DFT (r2SCAN) run on Ba1 O8 Ru2 [C2/m, No. 12], (010) surface finished: surface energy = 0.09 J/m²
DFT (r2SCAN) run on Ta4TcC4 [I4/m] finished: net moment = 0.00 μB per atom
hybrid DFT (HSE06) run on Al1 S6 Ta3 [P6322, No. 182] finished: theoretical least direct gap = 1.31 eV, density = 7.35 g/cm³, energy above competing phases = -26 meV/atom
hybrid DFT (HSE06) run on B1 Cu3 Se4 [I-42m, No. 121] finished: net moment = 0.05 μB per atom
r2SCAN+rVV10 run on Al2 Li1 Sr1 [Cmcm, No. 63] finished: shear modulus = 22 GPa, Young's modulus = 54 GPa
r2SCAN+rVV10 run on Cs4 S1 Se2 Te3 [P1, No. 1] finished: volume = 39.4 Å³ per atom
DFT (r2SCAN) run on Ca3Y2C10 [Immm] finished: energy of formation = -0.22 eV per atom
Boltzmann equation in r2SCAN run on Ba2 Cs1 I5 [Cmcm, No. 63], temperature: 300 finished: mean width of the phonons, as a share of their frequency, at 300 K by the Boltzmann equation in r2SCAN = 6.87 %
DFT (r2SCAN) run on Cr1 Ni2 O8 W1 [P2, No. 3], (111) surface finished: surface energy = 0.89 J/m²
r2SCAN+U run on UWO6 [P-1], no spin finished: volume = 15.5 Å³ per atom
DFT (r2SCAN) run on O4 S1 Zn5 [P63/mmc, No. 194], (0001) surface finished: surface energy = 0.24 J/m²
hybrid DFT (HSE06) run on Hg1 Li2 O4 Si1 [I-42m, No. 121] finished: density-of-states mass of the electrons in HSE06 = 0.38 mₑ, complexity factor of the electrons in HSE06 = 1, electron mass in HSE06, in the lightest direction = 0.35 mₑ, electron mass in HSE06, in the heaviest direction = 0.48 mₑ, assured complexity factor of the electrons in HSE06 = 1, assured density-of-states mass of the electrons in HSE06 = 0.38 mₑ
r2SCAN+rVV10 run on Li1 Te3 [C2, No. 5], spin polarisation off finished: energy of formation = -0.36 eV per atom
DFT-PBEsol run on Ga2 In2 O7 Zn1 [P63mc, No. 186] finished: net moment = 0.00 μB per atom
DFT (r2SCAN) run on Cs4MgBi2 [I4/mcm] finished: volume = 50.2 Å³ per atom
DFT (r2SCAN) run on Al1 F5 Mg1 [C2/c, No. 15] finished: bulk modulus = 62 GPa
DFT (r2SCAN) run on Ga1 N4 P1 Si1 [Cc, No. 9], (100) surface (remark: may be polar) finished: surface energy = 2.15 J/m²
Boltzmann equation in r2SCAN+U run on Al1 O4 W1 [C2/m, No. 12], temperature: 300 finished: mean lattice thermal conductivity in r2SCAN+U at 300 K = 32.7 W/(m K), lattice thermal conductivity in its worst direction at 300 K by the Boltzmann equation in r2SCAN+U = 19.01 W/(m K), ratio of the best direction's lattice thermal conductivity to the worst's at 300 K by the Boltzmann equation in r2SCAN+U = 2.37, mean width of the phonons, as a share of their frequency, at 300 K by the Boltzmann equation in r2SCAN+U = 0.90 %, share of the lattice thermal conductivity that is tunnelling between modes at 300 K by the Boltzmann equation in r2SCAN+U = 1.00 %
HSEsol run on Al1 Br3 Cl6 Hg4 Tl2 [P1, No. 1] (remark: without LO-TO splitting) finished: top optical phonon = 507 cm⁻¹
DFT (r2SCAN) run on Be3AlTi4N7 [P3m1] finished: density = 4.35 g/cm³, energy above competing phases = 57 meV/atom, cohesive energy = 6.09 eV/atom, states at Fermi level = 0.23 per eV per atom
r2SCAN+U run on Lu4HfTi3O14 [Cc] finished: energy of formation = -3.69 eV per atom
HSEsol run on Cl3 O3 Ta2 [Amm2, No. 38] finished: net moment = 0.00 μB per atom
r2SCAN, from the optical spectrum run on Hf1 Zr1 [P-6m2, No. 187] finished: plasma energy of the free electrons = 3.94 eV
r2SCAN, Reuss's bound at 300 K run on Be1 Li6 O4 [Pmmn, No. 59] finished: Reuss bulk modulus at 300 K by r2SCAN = 80.1 GPa
DFT (r2SCAN) run on Ag3 P6 Sn5 [I-43m, No. 217], temperature: 300 finished: lattice thermal conductivity along c at 300 K by the Boltzmann equation in r2SCAN = 0.58 W/(m K)
DFT (r2SCAN) run on ZnMoO4 [I-4], (112) surface finished: surface energy = 0.35 J/m²
DFT (r2SCAN) run on Al1 Nb1 O5 Sr1 [C2/c, No. 15] finished: volume = 13.3 Å³ per atom
hybrid DFT (HSE06) run on Ba1 F1 P1 Zn1 [P4/nmm, No. 129] finished: net moment = 0.00 μB per atom
DFT (r2SCAN) run on VSi2 [Ccce] finished: phonon-limited resistivity at 300 K along the best direction in r2SCAN = 39.04 μΩ cm, ratio of the highest to the lowest resistivity by direction in r2SCAN = 3.09, phonon-limited resistivity at 77 K by Ziman's formula in r2SCAN = 3.94 μΩ cm, rise of the phonon-limited resistivity with temperature at 300 K in r2SCAN = 0.434 % per K, Drude lifetime of the electrons at 300 K in r2SCAN = 13.2 fs, plasma energy in r2SCAN = 2.37 eV [lab value: VSi2 (P6422): plasma energy = 2.75 eV (from optical constants)]
r2SCAN+rVV10 run on Cd1 I1 [P63/mmc, No. 194] finished: volume = 37.0 Å³ per atom
DFT (r2SCAN) run on Ca1 O6 Pb1 Zr2 [Pmc21, No. 26] finished: shear modulus = 75 GPa, Young's modulus = 186 GPa
Boltzmann equation in PET-MAD, on a structure that the potential relaxed and DFT didn't run on Ba1 Cs3 Sb1 Te3 Zr1 [P21/c, No. 14], temperature: 300 finished: mean lattice thermal conductivity at 300 K by the Boltzmann equation in a learned potential = 0.23 W/(m K), lattice thermal conductivity in its best direction at 300 K by the Boltzmann equation in a learned potential = 0.25 W/(m K), lattice thermal conductivity in its worst direction at 300 K by the Boltzmann equation in a learned potential = 0.21 W/(m K), ratio of the best direction's lattice thermal conductivity to the worst's at 300 K by the Boltzmann equation in a learned potential = 1.18, mean lattice thermal conductivity with one isotope of each element at 300 K by the Boltzmann equation in a learned potential = 0.23 W/(m K), mean width of the phonons, as a share of their frequency, at 300 K by the Boltzmann equation in a learned potential = 4.94 %